compound  symmetry  system  expt.  theory  remark  result
Mg3La2Co2  C2/m  -  -  DFT-r2SCAN  -  electronic density of states near the Fermi level (within about 0.2 eV) 0.834 states/eV per atom; degree of spin polarisation around EF -19.99 %; maximum local spin moment 1.375 Bohr magnetons
chalcopyrite-type CuPN2  -  substitutional Hf on the Cu site, 1 of 10 replaced  -  AM05  doubtful: it includes the strain energy of another functional's geometry  energy of substitution 2.7 eV
Ta3TiC2Sn2(11-20)  P3m1, no. 156  slab thickness = 8.0 Å  -  DFT-HSE06  -  electronic density of states near the Fermi level (within about 0.2 eV) 0.404 states/eV per atom
CaCu2Si  R-3m, no. 166  -  -  DFT (LDA)  doubtful: it includes the strain energy of another functional's geometry  enthalpy of formation -0.3 eV per atom
Nb5Mo4  P-3m1  (0001) surface, 8.3 Å film  -  r²SCAN+SOC  doubtful: it includes the strain energy of another functional's geometry  surface energy σ 2.7 J/m²
TiCoP(0 1 0)  Pnma, no. 62  slab thickness = 5.3 Å  -  HSEsol  doubtful: it includes the strain energy of another functional's geometry  surface energy σ 3.1 J/m²
Ta2Nb2TiC5  R3m, no. 160  neutral Ta antisite on the Nb site (site 1 of 2), calculated in a cell of 40 atoms  -  DFT-HSE06  -  electronic density of states near the Fermi level (within about 0.4 eV) 0.269 states/eV per atom
CaIrAl4Si2  P4/mmm  Pb substituting for Si, 1 in 8  -  DFT-HSE06  -  electronic density of states near the Fermi level (within about 0.4 eV) 0.171 states/eV per atom
MnN  Fm-3m, no. 225  substitutional Cl on the N site, 1 of 16 replaced  -  MACE-MPA-0 (machine-learned potential)  not the ground state  energy of substitution 2.1 eV
NbCoTe2  P3m1, no. 156  2D form, 1L nanosheet  -  DFT (LDA)  -  enthalpy of formation -0.4 eV per atom
CaGeO3 perovskite  Pnma, no. 62  substitutional Y on the Ca site, 1 of 8 replaced  -  DFT-r2SCAN  -  cell length a 5.340 Å; cell length b 7.495 Å; unit cell dimension c 5.287 Å; mean distance between the dopant and its 8 nearest neighbours 2.415 Å; lattice volume change on a per-atom basis 2.175 %
Pd2InAl  P4/mmm, no. 123  -  -  PET-OMat-S (machine-learned potential)  -  shear modulus (VRH average) 41.89 GPa; polycrystalline Young's modulus (Hill) 112.5 GPa; second-order elastic constant C11 169.1 GPa; second-order elastic constant C12 101.9 GPa; second-order elastic constant C13 93.74 GPa; second-order elastic constant C33 157.0 GPa
Ge5Si2  Cm, no. 8  -  -  DFT-HSE06  -  calculated max. energy gap near EF 0.984 eV; calculated occupied-unoccupied gap 0.984 eV
Ag2CdGeS4  Pmn2_1, no. 31  substitutional W on the Ag site, 1 of 8 replaced  undoped Ag2CdGeS4 (Pna21): band gap 2.32 eV (UV/vis/NIR diffuse reflectance)  DFT-HSE06  -  calculated max. energy gap near EF 0.435 eV; calculated occupied-unoccupied gap 0.435 eV; total spin magnetic moment of the cell 1 Bohr magnetons; maximum local spin moment 0.675 Bohr magnetons
Sr2Nb2O7  C2/m  neutral Nb vacancy, 33-atom cell, from the pure elements  -  r²SCAN+D3(BJ)  doubtful: the cell isn't fully relaxed  E_form 14.2 eV
AlB2  P6/mmm, no. 191  substitutional Zn on the Al site, 1 of 8 replaced  -  DFT-HSE06  -  electronic density of states near the Fermi level (within about 0.4 eV) 0.095 states/eV per atom